{"compound": "monoclinic Ga₂AlN₃", "space_group": "Cc", "system": "cadmium incorporated on the aluminum sublattice (Cd_Al), 1 in every 6 substituted", "method": "OFR2", "calculated widest band gap in the vicinity of the Fermi level [eV]": 1.919, "calculated energy gap between occupied and unoccupied states [eV]": 0.000, "expt.": "Ga2AlN3 (alloy, P63mc): band gap 4.09 eV (film, photoluminescence peak)"}